We ran r2SCAN on CaMo3P in P-3m1 and found that its volume is 19 Å³/atom. We ran r2SCAN on ScTi2CN2 in Immm and found that its volume is 10 Å³/atom. When RbKAuBi in Ama2 is calculated with r2SCAN+rVV10, the volume is 36 Å³/atom. We ran r2SCAN+rVV10 on GaS2 in Pbcn and found that its volume is 22 Å³/atom. When MgAuScSiS4 in P1 is calculated with r2SCAN+rVV10, the volume is 20 Å³/atom. We ran r2SCAN+U on Li24Ni9Ge2O25 in P-31m and found that its volume is 9 Å³/atom. When SrSc2IrO6 in P21/c is calculated with r2SCAN, the volume is 13 Å³/atom. We ran r2SCAN on Ga5C4 in P21/c and found that its volume is 16 Å³/atom. We ran r2SCAN on tricobalt tetraselenide in Cmmm and found that its volume is 18 Å³/atom. When Co3Se4 (C2/m) is measured, the volume is 16.29 Å³/atom (diffraction). When La3MoS6 in Pnnm is calculated with r2SCAN+rVV10, the volume is 23 Å³/atom. We ran r2SCAN+U+rVV10 on vanadium pentoxide in P4/nmm and found that its volume is 13 Å³/atom. Measurements on V2O5 (Pmmn) find a volume of 12.65 Å³/atom (diffraction). We ran r2SCAN+rVV10 on InPa2S6 in P-3 and found that its volume is 20 Å³/atom. When Sc3ZrN in P21/m is calculated with r2SCAN, the volume is 19 Å³/atom. We ran r2SCAN on Ni3Ga2Ge in P212121 and found that its volume is 12 Å³/atom. When CaPtGa2O5 in Pnma is calculated with r2SCAN, the volume is 13 Å³/atom. When Ca2WAl in P63/m is calculated with r2SCAN, the volume is 24 Å³/atom. When Hf4Zr3N in C2 is calculated with r2SCAN, the volume is 20 Å³/atom. We ran r2SCAN on Ta3WMo in C2/m and found that its volume is 17 Å³/atom. We ran r2SCAN+U on M-type hexaferrite SrFe12O19 and found that its volume is 11 Å³/atom. Measurements on SrFe12O19 (P63/mmc) find a volume of 10.39 Å³/atom (diffraction). We ran r2SCAN+rVV10 on IrAsO5 in P212121 and found that its volume is 12 Å³/atom. When Lu2RuO6 in I41/acd is calculated with r2SCAN, the volume is 12 Å³/atom. When W5Si2 in P4/mmm is calculated with r2SCAN, the volume is 15 Å³/atom. When Ti6Ge5 in Ibam is calculated with r2SCAN, the volume is 16 Å³/atom. Experiment gives Ti6Ge5 (Ibam) a volume of 16.00 Å³/atom (diffraction). We ran r2SCAN on Ba2Ni3Ir5 in P6/mmm and found that its volume is 21 Å³/atom. We ran r2SCANh on MnScCr2Te6 in P-31m and found that its volume is 27 Å³/atom. When chalcopyrite lithium gallium telluride is calculated with r2SCANh, the volume is 30 Å³/atom. We ran PBEsol on CaYFe4Si4 in P4/mmm and found that its volume is 15 Å³/atom. When LiCa3IrO6 in R-3c is calculated with r2SCAN, the volume is 12 Å³/atom. We ran r2SCAN on Sc3Rh4TiTe4 in P-43m and found that its volume is 20 Å³/atom. When BeB10C4 in C2 is calculated with r2SCAN, the volume is 7 Å³/atom. We ran r2SCAN on MnCu in P4/nmm and found that its volume is 13 Å³/atom. When LuPd2 in P6422 is calculated with r2SCAN, the volume is 18 Å³/atom.